Simulation summary

| Crystal | Symmetry | System | experiment | Method | Remark | Result |
|---|---|---|---|---|---|---|
| delta-NTi | - | - | - | LDA | without LO-TO splitting | ω_max(Γ) 554 cm^-1 |
| Ta4NbVC4 | C2/m | - | - | PET-OMat-S (machine-learned potential) | - | average volume per atom 13 Å^3/atom |
| PbSiSn2 | No. 160 | - | - | LDA | doubtful: it includes the strain energy of another functional's geometry | ΔEf 0.2 eV per atom |
| Ta | No. 229 | +1.6% uniaxial strain parallel to [110] | unstrained Ta (Im-3m): volume 18.06 Å³/atom (diffraction) | r²SCAN | - | average volume per atom 18 Å^3/atom |
| Ir3O8 | Cmmm | - | - | WC | - | density of electronic states g(E) within roughly 0.4 eV on either side of the Fermi level 0.708 states/eV per atom |
| O3SrV | No. 221 | same cell size and shape as SrMoO3 | - | GGA-PBEsol | doubtful: the k-mesh, or the interpolation on it, may be too coarse | magnetic moment per atom 0.1 μB/atom |
| BiFeRu2 | No. 225 | - | - | GGA-PBE | doubtful | density of electronic states g(E) within roughly 0.2 eV on either side of the Fermi level 0.808 states/eV per atom; mean Fermi speed 2.232 10⁵ m/s |
| SnTi2Zn | No. 47 | - | - | PET-OMat-S (machine-learned potential) | - | average volume per atom 17 Å^3/atom |